Simulation summary

At the HSE06 level, orthorhombic Fe5Ge (Cmmm, no. 65) shows a magnetization M of 2.42 μ_B/atom.
According to PBEsol, Sr2FeAuO6 (R-3) (remark: not the ground state) has a magnetization M of 0.36 μ_B/atom.
When Fe2MnSi (Fm-3m) is measured, the saturation moment per atom is 0.4625 μB (2 K, spontaneous magnetization). According to MVS, full-Heusler Fe2MnSi has a magnetization M of 1.67 μ_B/atom.
According to HISS, tetragonal CrH5K2 (P4/mmm, no. 123) has a magnetization M of 0.00 μ_B/atom.
According to HSE06, MnNi2Al (Fm-3m) has a magnetization M of 1.48 μ_B/atom.
According to r2SCAN, FeIr7 (Fm-3m) (at 10 GPa) (remark: not the ground state) has a magnetization M of 0.56 μ_B/atom.
At the PBEsol level, tetragonal CoZr2 (I4/mmm, no. 139) shows a magnetization M of 0.15 μ_B/atom.
According to optB88-vdW, monoclinic AlCaFe3Zn (P2/m, no. 10) has a magnetization M of 0.97 μ_B/atom.
At the HSE06 level, tau-MnAl (P4/mmm) (-2.4% biaxial strain in the (110) plane) shows a magnetization M of 1.81 μ_B/atom.
At the vdW-DF2 level, GdSF (P4/nmm) shows a magnetization M of 2.33 μ_B/atom.
According to HSE06, tetragonal CoNi2Y3 (P4/mmm, no. 123) has a magnetization M of 0.26 μ_B/atom.
According to PBEsol, tetragonal FeGa2Rh3 (P4/mmm, no. 123) has a magnetization M of 0.68 μ_B/atom.
According to HISS, hexagonal S8V3W (P-6m2, no. 187) (on the lattice of WMo3S8) has a magnetization M of 0.25 μ_B/atom.
According to WC, Mn2Bi (P4/nmm) (remark: not the ground state) has a magnetization M of 2.40 μ_B/atom.
According to vdW-DF, orthorhombic MnPt5 (Cmmm, no. 65) has a magnetization M of 0.77 μ_B/atom.
According to PBEsol, hexagonal BiS2Ti (P-6m2, no. 187) (+5.4% shear strain between [11-20] and [0001]) has a magnetization M of 0.09 μ_B/atom.
According to r²SCAN+rVV10, tetragonal Au4BNi2Ti2 (I4/mmm, no. 139) has a magnetization M of 0.42 μ_B/atom.
According to HSE06, CuAgCoBr4 (I-4) has a magnetization M of 0.43 μ_B/atom.
According to HSE06, cubic Fe7Mn (Fm-3m, no. 225) has a magnetization M of 3.18 μ_B/atom.
At the r²SCAN+SOC level, tetragonal Cu3GaTi2 (P4/mmm, no. 123) shows a magnetization M of 0.25 μ_B/atom.
At the HSE03 level, MgMn2Zn4O7 (R3m) (remark: not the ground state) shows a magnetization M of 0.71 μ_B/atom.
According to GAM, rhombohedral Mo2O6TiV (R3, no. 146) (+3.6% biaxial strain in the (0001) plane) has a magnetization M of 0.52 μ_B/atom.
According to MS-B86bl, cubic FeHfIrZn (F-43m, no. 216) has a magnetization M of 0.19 μ_B/atom.
At the r2SCAN level, TaVMoCu (F-43m) shows a magnetization M of 0.26 μ_B/atom.